As measured, unstrained AlP (F-43m) has an electronic permittivity of 7.54. As measured, unstrained AlP (zincblende, F-43m) has a refractive index of 3 (300 K). zinc-blende AlP [F-43m] (+1.5% shear strain between [110] and [001]) was studied in r2SCAN+D3(BJ)-ATM, where its lowest optical phonon at the zone centre (negative if imaginary) equals 442.6 cm⁻¹, its mean electronic relative permittivity equals 7.319 and its long-wavelength refractive index (mean over directions) equals 2.705. SrNiSiN [P4/nmm] (on the lattice of SrNiGeN) was studied in OFR2, where its theoretical band gap equals 0.0 eV. Ba2SrRuO6 [I4/m] (-1% biaxial strain in the (001) plane) was studied in r2SCAN+D3(BJ) (remark: not the ground state), where its density of states within about 0.2 eV of the Fermi level equals 0.424 states/eV per atom, its spin polarisation near the Fermi level equals 99.99 % and its largest spin moment on one atom equals 1.188 μB. ordered SnSe₀.₂₅Te₀.₇₅ [R3̄m] was studied in r²SCAN (remark: without LO-TO splitting), where its highest zone-center phonon equals 140 cm⁻¹. Within HLE16, In₄CdP₄S [R3m] is found to have an electron effective mass of 0.12 electron masses. GaInS₂Se [Cmc2₁] was studied in SevenNet-0+D3(BJ) (machine-learned potential), where its bulk modulus equals 33 GPa. Experimentally, BaF2 (Fm-3m) has a density of 4.88 g/cm³ (single crystal). Ni2In-type barium fluoride was studied in r²SCAN, where its density equals 5.799 g/cm³, its mean distance to the nearest neighbour equals 2.676 Å, its lattice constant a equals 4.400 Å, its lattice constant c equals 5.989 Å and its shortest distance from Ba to another atom equals 2.540 Å. Within r²SCAN, AlBP₂ [P3m1] (-2% uniaxial deformation along [112̄0]) is found to have a mean transverse strain of 0.325 %. Cd3Ge3S2Se2Te2 [Cm] was studied in PBEsol, where its mean distance from the Cd site to its 6 nearest neighbours equals 2.844 Å. Within MACE-MPA-0 (machine-learned potential), MoTa₅ [Cmmm] is found to have a bulk modulus of 221 GPa. MgInAlO4 [R3m] (+3% uniaxial strain along [0001], other dimensions held) was studied in PBEsol, where its theoretical band gap equals 2.4 eV. GaZnAgSr [R3m] was studied in LDA, where its density of states within about 0.2 eV of the Fermi level equals 0.491 states/eV per atom and its mean Fermi velocity equals 5.754 10⁵ m/s. Within r²SCAN, SnInHf [Cmcm] is found to have a formation energy of -0.2 eV per atom. AlAgLaSi₂ [I4mm] was studied in rVV10, where its formation energy equals -0.3 eV per atom. Within LAK, TiAgZnIn [P4mm] is found to have a formation energy of -0.1 eV per atom. Within HSE06, MgZn2N2 [P-3m1] (+2% biaxial strain in the (0001) plane) is found to have a theoretical band gap of 1.4 eV.